Computed values

| crystal | symmetry | system | method | remark | result | measured |
|---|---|---|---|---|---|---|
| Ba8Zn4N4SbAs2P | Cm | - | DFT (PBEsol) | - | Ba4Zn2N2AsP–Ba4Zn2N2SbAs mixing energy (Pm endmembers as reference) 0.006 meV atom⁻¹ | - |
| HfS3Se3Zr2 | - | free-standing 2D crystal | HSEsol | - | calculated max. energy gap near E_F 1.507 eV; calculated energy of the lowest unoccupied state relative to the highest occupied state 1.507 eV | - |
| Ag4CoIr3Te8 | R-3m | - | hybrid DFT (HSE06) | - | m_e* 0.30 m₀ | - |
| PSnSr4 | P4/mmm | neutral P vacancy, 24-atom cell, from the pure elements | DFT (PBEsol) | - | defect formation enthalpy ΔH_f 3.57 eV | - |
| AuCs2O4Pd | Amm2 | (010) surface plane, 7.8 Å film | PBEsol+DMFT | - | calculated band gap E_g 0.00 eV | - |
| FeHf4P | P4/mcc | - | rMGGAC | - | density of states within about 0.4 eV of the Fermi energy 0.815 states/eV per atom | - |
| Ir5Nb4Zn | P4/mmm | - | DFT (PBEsol) | - | B_0 268 GPa | - |
| Sr2InReO6 | P21/c | - | BLYP | - | density of states within about 0.4 eV of the Fermi energy 0.343 states/eV per atom; spin polarisation in the vicinity of the Fermi level 89.87 %; maximum local spin moment 1.320 μB | - |
| Ca2CdI6 | C2/m | free-standing 2D crystal, 2 layers | HISS | - | ionization potential 7.61 eV | - |
| CsF2Tl | C2/m | (010) surface plane, 8.3 Å film | HSE12s | - | EA 1.09 eV | - |
| Ag6SiSO8 | I41/amd | - | AM05 | doubtful: it includes the strain energy of another functional's geometry | ΔH_f -0.87 eV per atom | - |
| YbPtSb | F-43m | neutral N interstitial, 24-atom cell, from the pure elements | SG4 | doubtful: it includes the strain energy of another functional's geometry | defect formation enthalpy ΔH_f 1.35 eV | - |
| L12 Pt3Ti | - | (311) surface plane, 7.1 Å film | r2SCAN+SOC | - | electron work function 4.93 eV | Pt3Ti (Pm-3m): work function = 5.02 eV (single crystal, (111) face, ultraviolet photoelectron spectroscopy) |
| CaNbBi2O8 | Cmmm | (010) surface, 10.7 Å film | DFT (PBEsol) | - | specific surface energy 0.55 J m-2 | - |
| SrLaPSe | R3m | - | hybrid DFT (HSE06) | - | calculated max. energy gap near E_F 1.620 eV; calculated energy of the lowest unoccupied state relative to the highest occupied state 1.620 eV | - |
| AlPtSr2 | R3m | (11-20) surface plane, 6.5 Å film | hybrid DFT (HSE06) | - | electron work function 2.83 eV | - |
| Ca2Mg5Y | I4/mmm | neutral H interstitial, 32-atom cell | SG4 | - | density of states within about 0.4 eV of the Fermi energy 0.668 states/eV per atom | - |
| C2Ge2Si3 | Cm | neutral Ge vacancy (site 3 of 4), 42-atom cell, from the pure elements | DFT-LDA | doubtful: it includes the strain energy of another functional's geometry | defect formation enthalpy ΔH_f 4.34 eV | - |
| BaBiCu | P-6m2 | neutral Bi vacancy, 24-atom cell, from the pure elements | optB88-vdW | - | defect formation enthalpy ΔH_f 3.42 eV | - |
| TiMn2S6 | P-3m1 | neutral Ti-on-Mn antisite, 36-atom cell | r2SCAN+rVV10 | - | average outward relaxation of the first-neighbor shell around the defect 0.072 Å; largest atomic shift in the host crystal 0.077 Å | - |
| ω-titanium | - | (10-11) surface plane, 15.9 Å film | DFT-LDA | doubtful: it includes the strain energy of another functional's geometry | specific surface energy 2.33 J m-2 | Ti (phase not stated): mean surface energy = 1.7 J/m² (high temperature, printed temperature unit doubtful) |
| Rh5Sr2Zn5 | Pmmm | Sr-site Na (next to 12 Rh and 6 Zn), 1 in 4 | hybrid DFT (HSE06) | - | density of states within about 0.4 eV of the Fermi energy 0.350 states/eV per atom | - |
| N4NbZr3 | R-3m | (11-20) surface plane, 8.0 Å film | r2SCAN+rVV10 | - | electron work function 3.18 eV | - |
| AlAsGa4N2P2 | Pm | - | DFT (r2SCAN) | - | density of states within about 0.4 eV of the Fermi energy 0.066 states/eV per atom; Ga4AlN2P3–Ga4AlN2As3 mixing energy (R3m endmembers as reference) 5.130 meV atom⁻¹ | - |